Computed values

| crystal | symmetry | system | method | volume [Å³/atom] | measured |
|---|---|---|---|---|---|
| K₂Mg₂SbBi | P2₁/m, No. 11 | - | r2SCAN | 32.7 | - |
| C₆H₂F₄O₂ | P2₁/c, No. 14 | +3% biaxial strain parallel to (010) | rVV10 | 10.6 | - |
| Ba₂Ag₃Se₂Te₂ | I4/mmm, No. 139 | - | PBEsol | 28.8 | - |
| TaS2 | R-3m | -1% uniaxial strain along [11-20] | rev-vdW-DF2 | 19.5 | unstrained TaS2 (Fmm2): volume 35.06 Å³/atom (diffraction) |
| Sn₂PtS₆ | C2/m, No. 12 | - | HSE06+D3 | 21.9 | - |
| C₃H₅NS₂ | P1̄, No. 2 | - | MACE-MPA-0+D3(BJ) (machine-learned potential) | 11.4 | volume 11.34 Å³/atom (120 K, diffraction) |
| CaBi₄O₆Br₂ | I4/mmm, No. 139 | - | rVV10 | 19.3 | - |
| CaTaNO2 | P4/mmm | - | r2SCAN | 12.8 | - |